Task: estimate the r2SCAN+U result for monoclinic Ag2NiGaF8 (#10).
Answer: bulk modulus 43 GPa

Q: What does DFT-r2SCAN give for tetragonal Ba2Au3Zn4Sn (#115)?
A: The bulk modulus is 62 GPa.

Task: estimate the DFT-r2SCAN result for orthorhombic AgCuSe (#63).
Answer: bulk modulus 44 GPa

Task: estimate the DFT-r2SCAN result for NaCl-type BaO.
Answer: bulk modulus 76 GPa
Measurements on it find a bulk modulus of 72 GPa (rock salt, 280 K, adiabatic, Hill average of single-crystal constants, ultrasonic pulse).

Q: What does DFT-r2SCAN give for orthorhombic PbB5O7F3 (#36)?
A: The bulk modulus is 38 GPa.

Task: estimate the DFT-r2SCAN result for tetragonal CaNiCuGe2 (#119).
Answer: bulk modulus 94 GPa

Q: What does DFT-r2SCAN give for orthorhombic La2BiCuS5 (#62)?
A: The bulk modulus is 74 GPa.

Q: What does r2SCAN+rVV10 give for AuI (P42/ncm)?
A: The bulk modulus is 18 GPa.
As measured, AuI (P42/ncm) has a bulk modulus of 18.1 GPa (295 K, synchrotron powder XRD in a diamond-anvil cell to 3.3 GPa).

Q: What does DFT-r2SCAN give for Mg4TaPd5 (P4/mmm)?
A: The bulk modulus is 120 GPa.

Q: What does DFT-r2SCAN give for tetragonal Ni2Si (#129)?
A: The bulk modulus is 203 GPa.
Experiment gives Ni2Si (orthorhombic Pbnm, Pnma) a bulk modulus of 147 GPa (x-ray diffraction).

Q: What does r2SCAN+rVV10 give for monoclinic Sr8CuN2 (#12)?
A: The bulk modulus is 12 GPa.

Q: What does DFT-r2SCAN give for CaAgGa2 (Pnma)?
A: The bulk modulus is 66 GPa.